Computed values

Compound & Space group & System & Theory & Result & lab value \\
\hline
LaB$_{3}$O$_{6}$ (lanthanum metaborate) & C2/c, no. 15 & gap: HSE06, wavelength: 589, thickness: 500 & r2SCAN & theoretical Kane energy E$_{P}$ of the lowest direct interband transition 0.00 eV & - \\
Sb3O4F & P2/c & - & r2SCAN+rVV10 & net magnetization 0.00 μ_B/atom & - \\
BaHg$_{2}$ & P6/mmm, no. 191 & - & r2SCAN & volume 32.2 Å3/atom & - \\
KCaSb & F$\bar{4}$3m, no. 216 & - & HSE06 & theoretical VBM–CBM gap 2.48 eV & - \\
LiNi(SO4)F & P-1 & - & r2SCAN+U & volume 10.8 Å3/atom & - \\
AlVO$_{4}$ (aluminum vanadate) & I$\bar{4}$, no. 82 & - & HSE06 & theoretical VBM–CBM gap 5.02 eV & - \\
Sc$_{3}$Cu$_{3}$Sb$_{4}$ & I$\bar{4}$3d, no. 220 & - & r2SCAN & formation enthalpy -0.62 eV atom⁻¹ & - \\
TlPF$_{6}$ (thallium hexafluorophosphate) & R$\bar{3}$m, no. 166 & - & r2SCAN+rVV10 & volume 14.1 Å3/atom & TlPF6 (Pa-3): volume = 15.64 Å³/atom (diffraction) \\